First-principles data

Compound	Space group	Case	Theory	Remark	Result	experimental value
WMoS3Se	Cm	-0.75% biaxial strain in the (100) plane	HSE06@PBE	-	calculated energy gap 1.39 eV	-
GaAlNSb	P3m1	-	DFT (LDA)	-	D(E) averaged from about 0.2 eV below to about 0.2 eV above E_F 0.267 states/eV per atom	-
ZrO2	P42/nmc	-	DFT (LDA)	-	volume 10.7 Å³ per atom	volume 11.13 Å³/atom (diffraction)
AlO₄ScZn	R3m, no. 160	biaxially strained by -2.4% in the (0001) plane	DFT-PBEsol	doubtful	hole effective mass (harmonic mean over directions) 1.801 m0	-
BaSrTi₂O₆ (BST50)	P4/mmm, no. 123	(100) in-plane biaxial strain of +1.5%, no out-of-plane cell relaxation	DFT-PBEsol	doubtful	hole effective mass (harmonic mean over directions) 1.172 m0	-
Mg5ZnS6	C2/m	-2% uniaxial strain along [100]	DFT (r2SCAN)	-	electron band mass 0.42 m0	-
SnO₂ (stannic oxide)	P6₂22, no. 180	-	PBE0	-	calculated direct band gap 4.358 eV	SnO2 (P42/mnm): band gap 3.6 eV (n-type)
AgCuIn₄	I422, no. 97	-	DFT (r2SCAN)	-	enthalpy of formation -0.01 eV per atom	-